DFT results

Ni7Ge2Si2 (P3m1, No. 156) (at 8 GPa) was studied in DFT-r2SCAN, where its calculated electronic band gap equals 0.0 eV.
Within DFT-PBEsol, Ti2ZrN3 (P-3m1, No. 164) (P-3m1 order with 17% unlike pairs) is found to have a calculated electronic band gap of 0.0 eV.
Al2CuAg2 (I4/mmm, No. 139) (on the lattice of Co2CuAl2) was studied in DFT-PBE, where its calculated electronic band gap equals 0.0 eV.
ordered Cd0.25Mg0.75S0.25Se0.75 (R3m, No. 160) was studied in DFT-PBEsol, where its calculated electronic band gap equals 2.1 eV.
stishovite (SiO2) (+3.6% shear strain between [100] and [001]) was studied in GW (G0W0@PBE), where its calculated electronic band gap equals 8.5 eV. As measured, unstrained SiO2 (P42/mnm) has an optical gap of 8.75 eV (single crystal, 290 K, optical absorption threshold).
Within DFT-PBE, 2H-InAgO2 (P6_3/mmc, No. 194) is found to have a calculated electronic band gap of 0.2 eV. Experiment gives InAgO2 (R-3m) an optical gap of 2.1 eV (from a Tauc plot, at an unstated temperature, by diffuse reflectance, on a powder).
Within DFT (LDA), Ti2ZrSi2Ge (Cmmm, No. 65) (at 15 GPa) is found to have a calculated electronic band gap of 0.0 eV.
CsCl-type InRh (Pm-3m, No. 221) was studied in DFT-PBE, where its calculated electronic band gap equals 0.0 eV.
Within DFT (LDA), Si2GeSn (Pmm2) (+2% biaxial strain in the (001) plane) is found to have a calculated electronic band gap of 0.0 eV.
Within HSEsol, AuCrO2 (C2/m) is found to have a calculated electronic band gap of 2.0 eV.
ordered Sn1.5Ge0.5SiN4 (Pm, No. 6) (+3% biaxial strain in the (001) plane) was studied in revPBE, where its calculated electronic band gap equals 1.3 eV.
V2CN (P4/mmm, No. 123) was studied in vdW-DF-C09, where its calculated electronic band gap equals 0.0 eV.
SnSi2O6 (C222, No. 21) (+3% biaxial strain in the (001) plane) was studied in HSE06@PBE, where its calculated electronic band gap equals 5.1 eV.
Within HSEsol, In2Ge2O5 (P-3m1, No. 164) is found to have a calculated electronic band gap of 1.0 eV.
Al4Bi2O9 (Pbam, No. 55) (+2% biaxial strain in the (001) plane, other dimensions held) was studied in DFT-PBEsol, where its calculated electronic band gap equals 2.8 eV.
CuPt-ordered InP0.5As0.5 (at 1 GPa) was studied in DFT-PBEsol, where its calculated electronic band gap equals 0.0 eV.
HfS2 (P63mc) was studied in HSE06@PBE, where its calculated electronic band gap equals 1.9 eV. Measurements on HfS2 (P-3m1) find a band gap of 1.9 eV.
Within PBEsol+U, CuRbO (I4/mmm, No. 139) is found to have a calculated electronic band gap of 1.6 eV.
Within HSE06@PBE, Zn2SeTe (P3m1) (+2% biaxial strain in the (0001) plane) is found to have a calculated electronic band gap of 1.3 eV. When unstrained ZnSe0.5Te0.5 (alloy, F-43m) is measured, the band gap is 2.12 eV.
ScCuI3Br (Cm, No. 8) (on the lattice of CuGaI3Br) was studied in PBE+D3(BJ), where its calculated electronic band gap equals 0.3 eV.
Within AM05, ZnCoTe2 (P-3m1, No. 164) (+1.5% uniaxial strain along [11-20]) is found to have a calculated electronic band gap of 0.0 eV.
Within HSE06@PBE, ordered Cd0.5Zn0.5S (R3m, No. 160) (-0.5% biaxial strain in the (10-10) plane) is found to have a calculated electronic band gap of 2.4 eV.
TiSrO3 (R3m, No. 160) (on the lattice of BaTiO3) was studied in DFT-PBEsol, where its calculated electronic band gap equals 2.4 eV. Measurements on unstrained TiSrO3 (perovskite) find a band gap of 3.2 eV (indirect, approximate).
Within r²SCAN0, DyYV2O8 (I-4) (on the lattice of YInV2O8) is found to have a calculated electronic band gap of 5.0 eV.